TiNbAlN [P-6m2], neutral Al vacancy (next to 6 Al and 6 Nb), 32-atom cell, from the pure elements by PBEsol => formation energy 3.12 eV
Cd₂Zn₂SSe₃ [Amm2, orthorhombic], neutral Zn vacancy (VZn) (next to 4 Se), supercell size: 32 atoms by HSE06 => calculated largest gap near EF 1.431 eV, calculated HOMO-LUMO energy gap ΔEHL 0.000 eV, maximum spin magnetic moment on a single atom 0.296 μ_B
ordered Hf₀.₇₅Zr₀.₂₅O₂ [Pm, monoclinic] by PBEsol => formation energy -3.57 eV atom⁻¹
M-yttrium tantalate, (110) surface plane, 9.5-Å-thick slab by LDA => ionization potential 5.61 eV
Li₂TlGaSe₄ [I-4, tetragonal], neutral Ga-on-Tl antisite (GaTl), 64-atom supercell, elemental reference states by PBEsol => formation energy -1.10 eV
AlB2-type NbB2 [P6/mmm], P substituting for B, 1 in 16 by r2SCAN+D3(BJ) => density of states within about 0.4 eV of the Fermi energy 0.365 states/eV per atom
Ge2BiGaTe5 [R3m], neutral Bi vacancy, 36-atom cell by TM (remark: doubtful) => density of states within about 0.4 eV of the Fermi energy 0.448 states/eV per atom
L12 Fe₃Ge by HSE06 => density of states within about 0.4 eV of the Fermi energy 0.267 states/eV per atom, spin polarization P close to the Fermi level -3.52 %, maximum spin magnetic moment on a single atom 2.867 μ_B; vs measured: ordered moment 2.2 μB (for Fe, magnetization and Mossbauer spectroscopy)
ZnS2C2O6F6 [R-3], sheet, 1 layer by rVV10 (remark: doubtful) => hole effective mass (harmonic mean over directions) 1.940 m_0
V (vanadium) [Fd-3m, cubic], (001) surface plane, 8.0-Å-thick slab by PBEsol => calculated VBM–CBM gap 0.00 eV; vs measured: bulk V (Im-3m): band gap 0 eV (a metal, no gap)
WC-type zirconium monotelluride, Ca dopant on a Zr site (CaZr), with 25% calcium by v2-sregTM => density of states within about 0.4 eV of the Fermi energy 0.711 states/eV per atom
Cu2ZnSnS4 [Pmn21], Cd substituting for Zn, 1 in 4 by HSE06 (remark: doubtful) => calculated largest gap near EF 1.206 eV
beta-MnO2 [P42/mnm], neutral O interstitial, 24-atom cell by MS-PBEl => density of states within about 0.4 eV of the Fermi energy 0.081 states/eV per atom, total magnetic moment per cell 0.000 μ_B, maximum spin magnetic moment on a single atom 2.607 μ_B
wurtz-stannite Ag₂CdGeS₄, Te dopant on a S site (TeS) (site 1 of 3), substituted fraction x = 1/16 by r2SCAN => lattice parameter along the a axis 7.822 Å, b-axis lattice constant 7.165 Å, unit-cell edge length c 6.704 Å, average of the 4 shortest interatomic distances from the doping site 2.728 Å, relative change in volume per atom 2.142 %
ScZrRuIr [F-43m, cubic], (110) surface plane, 11.4-Å-thick slab by r2SCAN+SOC => density of states within about 0.2 eV of the Fermi energy 0.671 states/eV per atom
SrAgO₂ [P4/mmm, tetragonal], Cu dopant on an Ag site (CuAg), substituted fraction x = 1/8 by HSE06 (remark: doubtful: the cell isn't fully relaxed) => substitutional energy -1.36 eV
SnGe₃S₂Se₂ [R3m, rhombohedral], (11-20) surface plane, 3.9-Å-thick slab by r2SCAN => ionization potential 5.09 eV
Sn₂Ge₂STe₃ [Pm, monoclinic], neutral Te vacancy (VTe) (next to 1 Ge and 2 Sn), supercell size: 32 atoms by rVV10 => calculated largest gap near EF 0.532 eV, calculated HOMO-LUMO energy gap ΔEHL 0.532 eV
In₃Al₆BC₂ [C2/m, monoclinic] by PBEsol => C–neighbour distance averaged over the 6 closest atoms 2.091 Å, B–neighbour distance averaged over the 6 closest atoms 2.134 Å
MgGaSnN₃ [Cc, monoclinic], neutral Mg-on-Sn antisite (MgSn), supercell size: 36 atoms by r2SCAN => average outward breathing displacement of the defect's nearest neighbours 0.024 Å, largest host-atom relaxation distance 0.063 Å
Ca3Ag2Al9 [C2/m], Sn substituting for Al (8-fold site), 1 in 18 by PET-MAD-S 1.6 (machine-learned potential) => substitutional energy -0.14 eV
Sc₃Cu₂Ga₉ [C2/m, monoclinic], Zr dopant on a Sc site (ZrSc) (next to 2 Cu and 10 Ga), substituted fraction x = 1/6 by PBEsol => substitutional energy 0.23 eV
V₂MnPd₈ [C2/m, monoclinic], (100) surface plane, 13.2-Å-thick slab by r2SCAN => total magnetic moment per atom 0.81 μ_B/atom
Y8BTe4S3 [R-3m], neutral Te vacancy (site 1 of 2), 32-atom cell by HSE06 => density of states within about 0.4 eV of the Fermi energy 0.327 states/eV per atom